According to linear response in PBEsol, Pd2HgPb2Bi (space group No. 42) has an electron-phonon coupling λ of 0.49.

According to r²SCAN, of the electrons alone, at long wavelengths, Pb2Ti3O8 (space group No. 12) has a birefringence of 0.129 and a refractive index of 2.390.

At the HSE06+D3 level, CsSn2Br5 (space group No. 140) shows a volume of 33 Å³ per atom. Measurements on CsSn2Br5 (I4/mcm) find a volume of 34.36 Å³/atom (diffraction).

At the HSE06 level, RbMnAs (space group No. 129) shows a theoretical least direct gap of 1.71 eV.

According to r²SCAN, KBa4Zn2Al3Bi (space group No. 187) has a formation energy of -0.4 eV per atom.

According to PBEsol, Cu2ZnAl2 (space group No. 164) has a density of 5.74 g/cm³ and a states at Fermi level of 0.17 per eV per atom.

At the r²SCAN+rVV10 level, PbSn2S3 (space group I4/mmm) shows a net magnetic moment of 0.0 μB per atom.

According to r²SCAN+rVV10, Sn3(BO3)2 (space group R-3c) has a net magnetic moment of 0.0 μB per atom.

At the rev-vdW-DF2 level, PbMgSe2 (space group No. 59) shows a theoretical least direct gap of 1.39 eV.

According to r²SCAN, LiC2O2 (space group No. 12) has a density of 1.91 g/cm³, an energy above competing phases of 294 meV/atom and a cohesive energy of 5.62 eV/atom.

At the r²SCAN level, CsSnCl3 (space group No. 33) shows a density of 3.38 g/cm³ and a cohesive energy of 3.20 eV/atom. As measured, CsSnCl3 (monoclinic, P21/c) has a density of 3.45 g/cm³ (single crystal, directly measured density).

At the r²SCAN+rVV10 level, Na2Tl2SiSe4 (space group No. 15) (remark: without LO-TO splitting) shows a highest zone-center phonon frequency of 424 cm⁻¹.

According to vdW-DF3-opt2, BaF (space group No. 129) has a formation energy of -2.9 eV per atom.

At the a learned potential, harmonic, on a structure that the potential relaxed and DFT didn't level, Gd2OsH6 (space group No. 225) (element: H) shows a lowest optical phonon at Γ (negative if imaginary) by a learned potential of 127 cm⁻¹, a highest phonon at Γ without the LO shift by a learned potential of 1775 cm⁻¹, a lowest phonon among the waves that double the cell (negative if imaginary) by a learned potential of 53 cm⁻¹, a most imaginary phonon (negative, or 0 if there is none) by a learned potential of 0 cm⁻¹, a top of the phonon spectrum by a learned potential of 1775 cm⁻¹ and a mean phonon frequency by a learned potential of 734 cm⁻¹.

According to PBEsol, Be2Br3F (space group P-31m) has a density of 3.18 g/cm³.

According to HSE06, LiSnN (space group No. 186) has a theoretical least direct gap of 2.34 eV.

At the r²SCAN level, Cu3SnS4 (space group I-42m) shows a net magnetic moment of 0.0 μB per atom.

At the r²SCAN level, NaZn4As3 (space group No. 166) shows a net magnetic moment of 0.0 μB per atom.

At the r²SCAN level, Mg2HgF6 (space group No. 162) shows a net magnetic moment of 0.0 μB per atom.

At the r²SCAN level, BaAc2PtO5 (space group C2/m) shows a net magnetic moment of 0.0 μB per atom.

According to PBE, LiGa2SbO6 (space group No. 146) has a hole mass in the heaviest direction of 3.23 mₑ, a density-of-states mass of the holes of 9.62 mₑ, a holes' distance to the next band at their edge of 0.15 eV and a holes' least distance to the next band, among the states near their edge of 0.02 eV.

According to r²SCAN, Hg2Sb4O5Br4 (space group C2/c) has a density of 5.44 g/cm³, an energy above competing phases of 23 meV/atom and a cohesive energy of 3.09 eV/atom.

At the a learned potential, harmonic, on a structure that the potential relaxed and DFT didn't level, Ca3B3AsH12 (space group No. 215) shows a lowest optical phonon at Γ (negative if imaginary) by a learned potential of 117 cm⁻¹, a highest phonon at Γ without the LO shift by a learned potential of 2490 cm⁻¹, a lowest phonon among the waves that double the cell (negative if imaginary) by a learned potential of 65 cm⁻¹, a most imaginary phonon (negative, or 0 if there is none) by a learned potential of 0 cm⁻¹, a top of the phonon spectrum by a learned potential of 2501 cm⁻¹ and a mean phonon frequency by a learned potential of 969 cm⁻¹.

According to HSE06, RbAuF4 (space group No. 140) has a theoretical least direct gap of 4.74 eV.